According to r2SCAN, Pd₂CuCd (space group Fm3̄m, No. 225) has a shear modulus μ of 37 GPa and a Young's modulus of 103 GPa. At the r2SCAN level, yttrium hafnate (Y₂Hf₂O₇) (space group Cmcm, No. 63) shows a volumetric mass density of 7.76 g/cm^3 and a cohesive energy of 7.51 eV per atom. According to a study of an altermagnet's splitting in HSE06 (with r2SCAN's k-mesh correction), Mn₂OICl (space group I4mm, No. 107) (remark: from a coarse k-mesh) has an average altermagnetic spin splitting (HSE06) of 0.483 eV. According to r2SCAN+U, iron(II) fluoride (FeF₂) (space group C2/m, No. 12) has a V/N of 12.8 Å^3/atom. As measured, FeF2 (P42/mnm) has a volume of 12.16 Å³/atom (diffraction). According to r2SCAN+rVV10, La₂Cu₂Sb₃As (space group I4mm, No. 107) has an enthalpy of formation of -0.88 eV per atom. At the r2SCAN+U level, FeAuF₆ (space group I4/m, No. 87) shows a magnetic moment of 0.00 Bohr magnetons per atom. At the r2SCAN level, Sr₂PuRuO₆ (space group I4/m, No. 87) shows a volumetric mass density of 7.38 g/cm^3, a signed distance to the hull of all other phases (positive above) of 41 meV/atom and a cohesive energy of 5.70 eV per atom. According to r2SCAN, CdThF6 (space group P21/m) has a magnetic moment of 0.00 Bohr magnetons per atom. According to PBE, Cr₃Co₃SiAs₂ (space group P6̄2m, No. 189) has a magnetic moment of 0.34 Bohr magnetons per atom. According to HSEsol, RbBiHf₂O₆ (space group Amm2, No. 38) has a calculated energy band gap of 5.24 eV. According to PBE, Ge₃Te₂S (space group P3m1, No. 156) has a V/N of 25.6 Å^3/atom. At the r2SCAN+D4 level, HgO (space group P4122) shows a V/N of 19.1 Å^3/atom. Experimentally, HgO (Imm2) has a volume of 16.13 Å³/atom (diffraction). At the PBEsol level, LaRu₂AsP (space group P4/nmm, No. 129) shows a magnetic moment of 0.00 Bohr magnetons per atom. At the r2SCAN level, Li₂Fe₂Sb₃O₁₂ (space group P2, No. 3) shows an enthalpy of formation of -1.65 eV per atom. At the HSE06 level, wurtzite BeTe (space group P63mc) shows a calculated energy band gap of 2.92 eV. Experiment gives BeTe (zinc blende, F-43m) a band gap of 2.8 eV (300 K, indirect, optical reflection). According to r2SCAN, HgTa3S6 (space group Cmcm) has a magnetic moment of 0.00 Bohr magnetons per atom. According to r2SCAN+U, potassium chromium trifluoride (KCrF₃) (space group Fmmm, No. 69) has an enthalpy of formation of -2.84 eV per atom. At the r2SCAN level, RbCuFeF₆ (space group P1, No. 1) shows a lowest energy among non-FM spin configurations, referenced to FM of -61.5 meV per magnetic atom. According to r2SCAN, Ba3MgZn2Si3 (space group P-62m) has a V/N of 28.1 Å^3/atom. At the PBEsol+DMFT at 600 K, paramagnetic level, Ca₂FeO₄ (space group P31m, No. 157) (double counting: following, kelvin: 600) shows a calculated energy gap of the paramagnetic state from dynamical mean-field theory of 1.3 eV, a largest dynamically screened local magnetic moment along a single axis in the paramagnetic phase (DMFT) of 3.9 μ_B and a largest single-axis instantaneous local moment from dynamical mean-field theory of 3.98 μ_B. According to PBE, ScSI (space group Pmmn, No. 59) has a volumetric mass density of 3.36 g/cm^3, a signed distance to the hull of all other phases (positive above) of -22 meV/atom and a cohesive energy of 4.49 eV per atom. At the r2SCAN level, ScZrNi₂ (space group Amm2, No. 38) shows a magnetic moment of 0.00 Bohr magnetons per atom. At the optB86b-vdW level, BHF₂ (space group P3₁21, No. 152) shows a V/N of 12.8 Å^3/atom. At the r2SCAN level, K₂LaRu₂O₇ (space group I4/mmm, No. 139) shows a V/N of 13.7 Å^3/atom.